Calculations on ZnCdMg2S4 in R-3m, #166 with LAK yield a calculated energy band gap of 2.2 eV.

With DFT-r2SCAN, we obtain for a (100) film of TaAl3 (about 8 Å thick, with In for the outermost Al) a calculated energy band gap of 0.0 eV.

Calculations on Zn2SrAs2 in P-3m1, #164 with DFT-HSE06 yield a calculated energy band gap of 1.1 eV.

With rev-vdW-DF2, we obtain for MoW3S5Te3 in Pm, #6 a calculated energy band gap of 0.8 eV.

With optB88-vdW, we obtain for a 2D slab of PAsO4 in Pnma, #62 (2 monolayers) a calculated energy band gap of 4.2 eV.

With DFT-PBE, we obtain for the (001) surface of ScZr2C3 in I4/mmm (6.9 Å film) a calculated energy band gap of 0.0 eV.

With HSE06@PBE, we obtain for GeSi3O8 in C2, #5 a calculated energy band gap of 6.7 eV.

With HSE06@PBE, we obtain for GaAl5Sb5As in Pmm2 a calculated energy band gap of 1.3 eV.

With DFT-PBE, we obtain for a (11-20)-oriented surface of anti-CdI2-type Ti2O (thickness t = 4.5 Å) a calculated energy band gap of 0.0 eV.

Calculations on a 2D slab of AuI in P42/ncm, #138 (3 monolayers) with HSEsol yield a calculated energy band gap of 2.3 eV.

With DFT-PBEsol, we obtain for RhRu in C2/m, #12 a calculated energy band gap of 0.0 eV.

Calculations on pyrite TiO2 with GW (G0W0@PBE) yield a calculated energy band gap of 2.6 eV. In the lab, TiO2 (TiO2(B)) shows a band gap of 3.0 eV (n-type).

With revPBE, we obtain for the (100) surface of Ag2Se in P212121 (6.7 Å film) a calculated energy band gap of 0.6 eV. Experimentally, bulk Ag2Se (P212121) has a band gap of 0.15 eV.

Calculations on a slab cut parallel to the (11-20) plane of CdAg (roughly 8 Å in thickness, outermost Ag sites occupied by Cu) with DFT-PBEsol yield a calculated energy band gap of 0.0 eV.

With HSE06@PBE, we obtain for a (010)-oriented surface of Bi3SbS3Te3 in Cm, #8 (thickness t = 4.2 Å) a calculated energy band gap of 2.4 eV.

Calculations on alpha-InCuSe2 with HSEsol yield a calculated energy band gap of 0.5 eV. Measurements on InCuSe2 (I-42d) find a band gap of 1.04 eV (chalcopyrite, 300 K).